First-principles data

Crystal  Space group  System  Method  Volume [Å³ per atom]  experimental value
tetragonal CsAgCl2 (cesium silver chloride)  #127  -  r2SCAN+rVV10  32  CsAgCl2 (Cmcm): volume = 29.84 Å³/atom (diffraction)
monoclinic UFeSi2 (uranium iron silicide)  #11  spin polarization neglected  r2SCAN  15  -
orthorhombic BaMg5Sb4 (barium magnesium antimonide)  #59  spin polarization neglected  r2SCAN+rVV10  30  -
rhombohedral KNbF6 (potassium niobium fluoride)  #148  -  PBE  24  KNbF6 (P-4c2): volume = 16.85 Å³/atom (diffraction)
tetragonal Ba2CoH5 (barium cobalt hydride)  #107  spin polarization neglected  r2SCAN  15  -
orthorhombic IrSBr  #59  -  optB86b-vdW  22  -
rhombohedral Eu-Pt compound Eu3Pt2  #148  -  r2SCAN  27  -
LiSrAlAs2  I-4m2  -  r2SCAN  22  -
MgCdTe2  I-42d  -  r2SCAN+rVV10  34  -
tetragonal CsLi3Hg2S4 (cesium lithium mercury sulfide)  #119  -  r2SCAN  23  -
orthorhombic Cs5NaSe3 (cesium sodium selenide)  #38  -  r2SCAN+rVV10  39  -
RbAuHfTe3  P-1  -  r2SCAN+rVV10  31  -
tetragonal Ni2CoGe (nickel cobalt germanide)  #139  -  r2SCAN  11  -
SrSnN2  R-3m  -  r2SCAN+rVV10  14  -
tetragonal LiEu2MgH6 (lithium europium magnesium hydride)  #123  -  r2SCAN  11  -
cubic LiSiB  #216  -  r2SCAN  11  -